First-principles data

| Formula | Space group | Case | Functional | Remark | Result | experimental value |
|---|---|---|---|---|---|---|
| tetragonal GaSc2N3 | I4/mmm | - | PBEsol on HSE06 bands+SOC | - | isotropic average of the electron mobility at room temperature 234.6 cm2/V·s; basal-plane electron mobility at room temperature 341.7 cm2/V·s; c-axis component of the electron mobility tensor at room temperature 20.26 cm2/V·s; p-type carrier mobility at room temperature (orientational average) 165.6 cm2/V·s; in-plane (ab) hole mobility at room temperature 200.3 cm2/V·s; 300 K hole mobility along the crystallographic c axis 96.01 cm2/V·s | - |
| rhombohedral MgGeN2 | R3m | +1.2% biaxial strain parallel to (0001) | PBEsol on HSE06 bands+SOC | - | isotropic average of the electron mobility at room temperature 825.6 cm2/V·s; directionally averaged electron mobility in the plane of the applied strain at room temperature 906.5 cm2/V·s; mobility of electrons along the normal to the strained plane at room temperature 663.8 cm2/V·s | - |
| trigonal Zr2N2S | P-3m1 | +3% biaxial strain parallel to (0001) | PBEsol on HSE06 bands+SOC | - | isotropic average of the electron mobility at room temperature 166.6 cm2/V·s; directionally averaged electron mobility in the plane of the applied strain at room temperature 195.9 cm2/V·s; mobility of electrons along the normal to the strained plane at room temperature 108.1 cm2/V·s; p-type carrier mobility at room temperature (orientational average) 162.3 cm2/V·s; mean mobility of holes parallel to the strained plane at room temperature 149.7 cm2/V·s; mobility of holes along the normal to the strained plane at room temperature 187.4 cm2/V·s | - |
| c-BAs | - | +1.2% biaxial strain parallel to (110) | PBEsol on HSE06 bands+SOC | - | isotropic average of the electron mobility at room temperature 1503 cm2/V·s; directionally averaged electron mobility in the plane of the applied strain at room temperature 1639 cm2/V·s; mobility of electrons along the normal to the strained plane at room temperature 1231 cm2/V·s; p-type carrier mobility at room temperature (orientational average) 4029 cm2/V·s; mean mobility of holes parallel to the strained plane at room temperature 2456 cm2/V·s; mobility of holes along the normal to the strained plane at room temperature 7174 cm2/V·s | - |
| zinc-blende GaAs | F-43m | -1.5% uniaxial strain along [110] | PBEsol on HSE06 bands+SOC | - | isotropic average of the electron mobility at room temperature 8928 cm2/V·s; electron mobility parallel to the applied stress at room temperature 8920 cm2/V·s; mean transverse electron mobility (⊥ to the loading axis, 300 K) 8932 cm2/V·s; p-type carrier mobility at room temperature (orientational average) 717.1 cm2/V·s; hole mobility parallel to the applied stress at room temperature 1431 cm2/V·s; mean transverse hole mobility μ_h (⊥ loading axis, T = 300 K) 360.1 cm2/V·s | unstrained GaAs (cubic, F-43m): electron mobility 8500 cm²/(V s) (300 K); unstrained GaAs (zincblende, F-43m): hole mobility 420 cm²/(V s) (300 K) |
| trigonal ordered Mg0.5Cd0.5Se | P3m1 | - | PBEsol on HSE06 bands+SOC | - | isotropic average of the electron mobility at room temperature 392.0 cm2/V·s; basal-plane electron mobility at room temperature 406.4 cm2/V·s; c-axis component of the electron mobility tensor at room temperature 363.1 cm2/V·s; p-type carrier mobility at room temperature (orientational average) 32.71 cm2/V·s; in-plane (ab) hole mobility at room temperature 43.22 cm2/V·s; 300 K hole mobility along the crystallographic c axis 11.68 cm2/V·s | - |
| zinc-blende ZnS | - | -0.8% biaxial strain parallel to (001) | PBEsol on HSE06 bands+SOC | - | isotropic average of the electron mobility at room temperature 466.6 cm2/V·s; directionally averaged electron mobility in the plane of the applied strain at room temperature 463.8 cm2/V·s; mobility of electrons along the normal to the strained plane at room temperature 472.4 cm2/V·s; p-type carrier mobility at room temperature (orientational average) 53.52 cm2/V·s; mean mobility of holes parallel to the strained plane at room temperature 55.19 cm2/V·s; mobility of holes along the normal to the strained plane at room temperature 50.18 cm2/V·s | unstrained ZnS (cubic, F-43m): hole mobility 0.001 m²/(V s) (298 K); unstrained ZnS (zincblende, F-43m): electron mobility 165 cm²/(V s) (300 K, intrinsic) |
| rhombohedral ordered Ga0.5Al0.5N | R3m | - | PBEsol on HSE06 bands+SOC | - | isotropic average of the electron mobility at room temperature 1291 cm2/V·s; basal-plane electron mobility at room temperature 1287 cm2/V·s; c-axis component of the electron mobility tensor at room temperature 1300 cm2/V·s; directionally averaged electron mobility in the plane of the applied strain at room temperature 1287 cm2/V·s; mobility of electrons along the normal to the strained plane at room temperature 1300 cm2/V·s; p-type carrier mobility at room temperature (orientational average) 61.14 cm2/V·s | Ga0.5Al0.5N (alloy, P63mc): electron mobility 33.6 cm²/(V s) (film, doped, 1.4e+18 carriers per cm³, 295 K, Hall mobility, van der Pauw Hall effect), electron mobility 74 cm²/(V s) (film, 4.4e+18 carriers per cm³, n-type, Si-In co-doped); Ga0.5Al0.5N (alloy, wurtzite, P63mc): hole mobility 2.7 cm²/(V s) (film, 2.2e+17 carriers per cm³, p-type, Mg-doped, on AlN/sapphire template) |
| rhombohedral AlBN2 | R3m | -1% biaxial strain parallel to (11-20) | PBEsol on HSE06 bands+SOC | - | isotropic average of the electron mobility at room temperature 261.6 cm2/V·s; directionally averaged electron mobility in the plane of the applied strain at room temperature 272.8 cm2/V·s; mobility of electrons along the normal to the strained plane at room temperature 239.2 cm2/V·s; p-type carrier mobility at room temperature (orientational average) 38.29 cm2/V·s; mean mobility of holes parallel to the strained plane at room temperature 40.21 cm2/V·s; mobility of holes along the normal to the strained plane at room temperature 34.45 cm2/V·s | - |
| hawleyite (CdS) | - | -2.4% biaxial strain parallel to (001) | PBEsol on HSE06 bands+SOC | - | isotropic average of the electron mobility at room temperature 387.6 cm2/V·s; directionally averaged electron mobility in the plane of the applied strain at room temperature 384.1 cm2/V·s; mobility of electrons along the normal to the strained plane at room temperature 394.5 cm2/V·s; p-type carrier mobility at room temperature (orientational average) 39.98 cm2/V·s; mean mobility of holes parallel to the strained plane at room temperature 40.81 cm2/V·s; mobility of holes along the normal to the strained plane at room temperature 38.31 cm2/V·s | unstrained CdS (sphalerite, F-43m): electron mobility 20 cm²/(V s); unstrained CdS (wurtzite, P63mc): hole mobility 50 cm²/(V s) (300 K) |
| rutile GeO2 | - | +1.5% biaxial strain parallel to (100) | PBEsol on HSE06 bands+SOC | - | isotropic average of the electron mobility at room temperature 440.2 cm2/V·s; directionally averaged electron mobility in the plane of the applied strain at room temperature 477.4 cm2/V·s; mobility of electrons along the normal to the strained plane at room temperature 365.9 cm2/V·s | - |
| ZnTe | - | under 4 GPa | PBEsol on HSE06 bands+SOC | - | isotropic average of the electron mobility at room temperature 1575 cm2/V·s; p-type carrier mobility at room temperature (orientational average) 230.5 cm2/V·s | ZnTe (F-43m): hole mobility 0.01 m²/(V s), or 100 cm²/(V s) (300 K, p-type); ZnTe (zincblende, F-43m) at ambient pressure: electron mobility 340 cm²/(V s) (300 K) |
| ScAlN2 | R-3m | -2.4% biaxial strain in the (0001) plane | PBEsol on HSE06 bands+SOC | - | isotropic average of the electron mobility at room temperature 534.1 cm2/V·s; directionally averaged electron mobility in the plane of the applied strain at room temperature 512.8 cm2/V·s; mobility of electrons along the normal to the strained plane at room temperature 576.7 cm2/V·s; p-type carrier mobility at room temperature (orientational average) 249.6 cm2/V·s; mean mobility of holes parallel to the strained plane at room temperature 148.5 cm2/V·s; mobility of holes along the normal to the strained plane at room temperature 451.8 cm2/V·s | - |
| rutile SnO2 | P42/mnm | -1.5% biaxial strain in the (001) plane | PBEsol on HSE06 bands+SOC | - | isotropic average of the electron mobility at room temperature 319.9 cm2/V·s; directionally averaged electron mobility in the plane of the applied strain at room temperature 272.1 cm2/V·s; mobility of electrons along the normal to the strained plane at room temperature 415.5 cm2/V·s | unstrained SnO2 (P42/mnm): electron mobility 260 cm²/(V s) |
| InN | - | ε_[0001] = -0.5%, uniaxial | PBEsol on HSE06 bands+SOC | doubtful: the result may have an error that comes from the set-up or the analysis | isotropic average of the electron mobility at room temperature 5044 cm2/V·s; electron mobility parallel to the applied stress at room temperature 4429 cm2/V·s; mean transverse electron mobility (⊥ to the loading axis, 300 K) 5351 cm2/V·s | unstrained InN (wurtzite, P63mc): electron mobility 3200 cm²/(V s) |
| 2H-SnS2 | P-3m1 | +0.8% biaxial strain parallel to (0001) | PBEsol on HSE06 bands+SOC | - | isotropic average of the electron mobility at room temperature 75.85 cm2/V·s; directionally averaged electron mobility in the plane of the applied strain at room temperature 79.42 cm2/V·s; mobility of electrons along the normal to the strained plane at room temperature 68.72 cm2/V·s; p-type carrier mobility at room temperature (orientational average) 19.61 cm2/V·s; mean mobility of holes parallel to the strained plane at room temperature 6.176 cm2/V·s; mobility of holes along the normal to the strained plane at room temperature 46.46 cm2/V·s | unstrained SnS2 (P-3m1): electron mobility 51.5 cm²/(V s) (295 K, Hall mobility, highest value in a review's table) |
| trigonal GaScYN3 | P3m1 | -0.75% biaxial strain parallel to (0001) | PBEsol on HSE06 bands+SOC | - | isotropic average of the electron mobility at room temperature 329.0 cm2/V·s; directionally averaged electron mobility in the plane of the applied strain at room temperature 330.1 cm2/V·s; mobility of electrons along the normal to the strained plane at room temperature 326.7 cm2/V·s; p-type carrier mobility at room temperature (orientational average) 162.6 cm2/V·s; mean mobility of holes parallel to the strained plane at room temperature 72.60 cm2/V·s; mobility of holes along the normal to the strained plane at room temperature 342.7 cm2/V·s | - |
| antifluorite Na2S | Fm-3m | at 6 GPa | PBEsol on HSE06 bands+SOC | - | isotropic average of the electron mobility at room temperature 133.7 cm2/V·s | - |
| tetragonal AlBP2 | P-4m2 | - | PBEsol on HSE06 bands+SOC | - | isotropic average of the electron mobility at room temperature 249.3 cm2/V·s; basal-plane electron mobility at room temperature 220.3 cm2/V·s; p-type carrier mobility at room temperature (orientational average) 399.2 cm2/V·s; in-plane (ab) hole mobility at room temperature 405.3 cm2/V·s | - |
| trigonal AlBaGeH | P3m1 | +1% biaxial strain parallel to (0001) | PBEsol on HSE06 bands+SOC | - | isotropic average of the electron mobility at room temperature 133.6 cm2/V·s; directionally averaged electron mobility in the plane of the applied strain at room temperature 177.8 cm2/V·s; mobility of electrons along the normal to the strained plane at room temperature 45.21 cm2/V·s; p-type carrier mobility at room temperature (orientational average) 158.3 cm2/V·s; mean mobility of holes parallel to the strained plane at room temperature 196.4 cm2/V·s; mobility of holes along the normal to the strained plane at room temperature 82.30 cm2/V·s | - |
| cubic ZnO | F-43m | - | PBEsol on HSE06 bands+SOC | - | isotropic average of the electron mobility at room temperature 310.6 cm2/V·s; electron mobility parallel to the applied stress at room temperature 310.6 cm2/V·s; mean transverse electron mobility (⊥ to the loading axis, 300 K) 310.6 cm2/V·s | ZnO (adamantine, P63mc): electron mobility 200 cm²/(V s) (300 K, Hall mobility) |
| HP3-SiS2 | - | -4.5% biaxial strain parallel to (001) | PBEsol on HSE06 bands+SOC | - | isotropic average of the electron mobility at room temperature 161.9 cm2/V·s; directionally averaged electron mobility in the plane of the applied strain at room temperature 161.6 cm2/V·s; mobility of electrons along the normal to the strained plane at room temperature 162.5 cm2/V·s; p-type carrier mobility at room temperature (orientational average) 21.26 cm2/V·s; mean mobility of holes parallel to the strained plane at room temperature 22.02 cm2/V·s; mobility of holes along the normal to the strained plane at room temperature 19.72 cm2/V·s | - |
| NaCl-type SrSe | - | under 2 GPa | PBEsol on HSE06 bands+SOC | - | isotropic average of the electron mobility at room temperature 62.03 cm2/V·s; p-type carrier mobility at room temperature (orientational average) 34.04 cm2/V·s | - |
| trigonal ordered Mg0.5Zn0.5O | P3m1 | -2% biaxial strain parallel to (0001) | PBEsol on HSE06 bands+SOC | - | isotropic average of the electron mobility at room temperature 180.7 cm2/V·s; directionally averaged electron mobility in the plane of the applied strain at room temperature 191.7 cm2/V·s; mobility of electrons along the normal to the strained plane at room temperature 158.6 cm2/V·s | - |
| tetragonal GaBP2 | P-4m2 | - | PBEsol on HSE06 bands+SOC | doubtful | isotropic average of the electron mobility at room temperature 1174 cm2/V·s; basal-plane electron mobility at room temperature 879.2 cm2/V·s; directionally averaged electron mobility in the plane of the applied strain at room temperature 879.2 cm2/V·s; 300 K hole mobility along the crystallographic c axis 725.9 cm2/V·s; mobility of holes along the normal to the strained plane at room temperature 725.9 cm2/V·s | - |
| rock-salt CaTe | - | - | PBEsol on HSE06 bands+SOC | - | isotropic average of the electron mobility at room temperature 93.28 cm2/V·s; p-type carrier mobility at room temperature (orientational average) 77.38 cm2/V·s | - |
| rock-salt SrS | Fm-3m | +4.5% shear strain between [001] and [110] | PBEsol on HSE06 bands+SOC | - | isotropic average of the electron mobility at room temperature 56.25 cm2/V·s | - |
| CdTe | - | -2% biaxial strain parallel to (001) | PBEsol on HSE06 bands+SOC | - | isotropic average of the electron mobility at room temperature 1330 cm2/V·s; directionally averaged electron mobility in the plane of the applied strain at room temperature 1335 cm2/V·s; mobility of electrons along the normal to the strained plane at room temperature 1321 cm2/V·s; p-type carrier mobility at room temperature (orientational average) 160.9 cm2/V·s; mean mobility of holes parallel to the strained plane at room temperature 182.0 cm2/V·s; mobility of holes along the normal to the strained plane at room temperature 118.7 cm2/V·s | CdTe (F-43m): electron mobility 1050 cm²/(V s) (300 K, undoped); unstrained CdTe (F-43m): hole mobility 100 cm²/(V s) (295 K) |
| ScY2GaN4 | R-3m | - | PBEsol on HSE06 bands+SOC | - | isotropic average of the electron mobility at room temperature 322.2 cm2/V·s; basal-plane electron mobility at room temperature 329.1 cm2/V·s; c-axis component of the electron mobility tensor at room temperature 308.4 cm2/V·s; p-type carrier mobility at room temperature (orientational average) 147.3 cm2/V·s; in-plane (ab) hole mobility at room temperature 74.33 cm2/V·s; 300 K hole mobility along the crystallographic c axis 293.1 cm2/V·s | - |
| cubic PtHfSi | F-43m | - | PBEsol on HSE06 bands+SOC | - | isotropic average of the electron mobility at room temperature 57.38 cm2/V·s; directionally averaged electron mobility in the plane of the applied strain at room temperature 57.38 cm2/V·s; mobility of electrons along the normal to the strained plane at room temperature 57.38 cm2/V·s; p-type carrier mobility at room temperature (orientational average) 125.9 cm2/V·s; mean mobility of holes parallel to the strained plane at room temperature 125.9 cm2/V·s; mobility of holes along the normal to the strained plane at room temperature 125.9 cm2/V·s | - |
| AlBPSb | P3m1 | - | PBEsol on HSE06 bands+SOC | - | isotropic average of the electron mobility at room temperature 637.3 cm2/V·s; basal-plane electron mobility at room temperature 566.8 cm2/V·s; c-axis component of the electron mobility tensor at room temperature 778.4 cm2/V·s; p-type carrier mobility at room temperature (orientational average) 1207 cm2/V·s; in-plane (ab) hole mobility at room temperature 1583 cm2/V·s; 300 K hole mobility along the crystallographic c axis 454.1 cm2/V·s | - |
| wurtzite BP | P63mc | - | PBEsol on HSE06 bands+SOC | doubtful | isotropic average of the electron mobility at room temperature 3415 cm2/V·s; basal-plane electron mobility at room temperature 2721 cm2/V·s; c-axis component of the electron mobility tensor at room temperature 4803 cm2/V·s; p-type carrier mobility at room temperature (orientational average) 1946 cm2/V·s; in-plane (ab) hole mobility at room temperature 2098 cm2/V·s | BP (F-43m): hole mobility 500 cm²/(V s) (300 K, drift mobility, purest material); BP (sphalerite, F-43m): hole mobility 70 cm²/(V s) (300 K, low-temperature form); BP (zincblende, F-43m): electron mobility 120 cm²/(V s), electron mobility 120 cm²/(V s) (300 K, drift mobility) |